| Crystal | Space group | Case | measured | Functional | Result |
|---|---|---|---|---|---|
| B1 rubidium chloride | - | - | band gap = 8.2 eV (NaCl type) | GW (G₀W₀@PBE) | theoretical smallest direct gap 7.758 eV |
| t-zirconia | - | +3.38% shear strain between [110] and [001] | - | GGA-PBEsol | mean electron mass 0.77 m_e |
| Ge5Sn | I-4m2 | - | - | PW91 | theoretical band gap 0.00 eV |
| SnSi3 | R3m | +1.5% uniaxial strain along [11-20], other dimensions held | - | GFN1-xTB (tight binding) | lowest optical phonon at the zone centre (negative if imaginary) 58.91 cm⁻¹ |
| ordered Si1.5Ge0.5C | P3m1 | - | - | GGA-PBE | density of states within about 0.4 eV of the Fermi level 0.191 states/eV per atom |
| Zn2CdMgSe4 | Cm | - | - | SevenNet-0 (machine-learned potential) | lowest optical phonon at the zone centre (negative if imaginary) 43.68 cm⁻¹ |
| LaYO3 | P-3m1 | +1.6% biaxial strain in the (0001) plane, other dimensions held | - | DFT-LDA | mean electron mass 1.04 m_e |
| 2D layered cesium antimony iodide | - | - | volume = 45.73 Å³/atom (diffraction) | PBE+D4 | volume 46.5 Å³/atom |